DFT results

At the PBEsol+D3(BJ) level, elemental tin (Sn) (Pm$\bar{3}$m) shows a ν (Hill average) of 0.371. In experiments on Sn (I41/amd), the Poisson's ratio is 0.33 (293 K, annealed). According to r2SCAN+rVV10, fluorite-type tin(IV) oxide (Fm$\bar{3}$m) has a ν (Hill average) of 0.360. As measured, SnO2 (P42/mnm) has a Poisson's ratio of 0.291 (polycrystal, 293 K). According to PW91, diamond cubic elemental silicon (Fd$\bar{3}$m) has a ν (Hill average) of 0.214, a Vickers hardness H$_{V}$ from an empirical formula of 9.471 GPa, a speed of sound (longitudinal, polycrystalline) of 8.703 km/s, a polycrystalline transverse sound velocity of 5.247 km/s and an elastic Debye temperature θ$_{D}$ of 631.4 K. Experimentally, it has a Poisson's ratio of 0.22 (diamond, single crystal), a microindentation hardness of 1150 kgf/mm², a longitudinal speed of sound of 8.95 km/s (298 K, isotropic average from elastic moduli), a transverse speed of sound of 5.34 km/s and a Debye temperature of 658 K (diamond). According to DFT (PBEsol), Rb2WBr6 (Fm-3m) has a ν (Hill average) of 0.279, a speed of sound (longitudinal, polycrystalline) of 2.273 km/s, a polycrystalline transverse sound velocity of 1.258 km/s and an elastic Debye temperature θ$_{D}$ of 132.4 K. At the DFT (PBEsol) level, zincblende magnesium telluride shows a ν (Hill average) of 0.355, a speed of sound (longitudinal, polycrystalline) of 3.711 km/s, a polycrystalline transverse sound velocity of 1.757 km/s and an elastic Debye temperature θ$_{D}$ of 182.7 K. According to DFT (PBE), zincblende indium monophosphide (F$\bar{4}$3m) has a ν (Hill average) of 0.276, a Vickers hardness H$_{V}$ from an empirical formula of 4.795 GPa, a speed of sound (longitudinal, polycrystalline) of 4.726 km/s, a polycrystalline transverse sound velocity of 2.629 km/s and an elastic Debye temperature θ$_{D}$ of 292.9 K. As measured, it has a Poisson's ratio of 0.292 (isotropic average of measured elastic constants), a Knoop hardness of 535 kgf/mm² (cubic, 298 K), a longitudinal speed of sound of 5.13 km/s, a transverse speed of sound of 3.1 km/s (zincblende, 300 K) and a Debye temperature of 321 K. At the DFT (r2SCAN) level, rock-salt BaS (Fm-3m) shows a ν (Hill average) of 0.252, a speed of sound (longitudinal, polycrystalline) of 4.354 km/s, a polycrystalline transverse sound velocity of 2.507 km/s and an elastic Debye temperature θ$_{D}$ of 256.9 K. At the DFT (r2SCAN) level, rocksalt aluminium nitride shows a ν (Hill average) of 0.162, a speed of sound (longitudinal, polycrystalline) of 12.06 km/s, a polycrystalline transverse sound velocity of 7.660 km/s and an elastic Debye temperature θ$_{D}$ of 1243 K. In the lab, AlN (P63mc) shows a Poisson's ratio of 0.25 (ceramic, hot-pressed), a transverse speed of sound of 6.27 km/s (typical polycrystalline ceramic, density 3.23 g/cm3) and a Debye temperature of 1000 K (calorimetric, Debye fit to Cp over wide temperature range). In the lab, AlN (wurtzite, P63mc) shows a longitudinal speed of sound of 11354 m/s, or 11.354 km/s.